Simulation summary

r2SCAN+U predicts that WLi$_{4}$O$_{5}$ [#2] has a mean atomic volume of 9 A^3/atom.
r2SCAN+D4 predicts that ZnSi$_{2}$ [#194] has a mean atomic volume of 23 A^3/atom.
r2SCAN gives Li2O2 [P42/mnm] a mean atomic volume of 10 A^3/atom. When Li2O2 (P63/mmc) is measured, the volume is 8.47 Å³/atom (diffraction).
r2SCAN0 predicts that Re$_{2}$Rb$_{4}$O$_{9}$ [#4] has a mean atomic volume of 20 A^3/atom.
r2SCAN+D4 predicts that cinnabar-type mercury selenide has a mean atomic volume of 27 A^3/atom. As measured, HgSe (F-43m) has a volume of 28.07 Å³/atom (diffraction).
r2SCAN predicts that MnNd$_{2}$BaSeS$_{4}$ [#62] has a mean atomic volume of 26 A^3/atom.
r2SCAN+rVV10 gives Cs7O2I3 [Cmmm] a mean atomic volume of 40 A^3/atom.
r2SCAN predicts that In$_{3}$S$_{4}$ [#12] has a mean atomic volume of 23 A^3/atom. In the lab, In3S4 (Fd-3m) shows a volume of 22.02 Å³/atom (diffraction).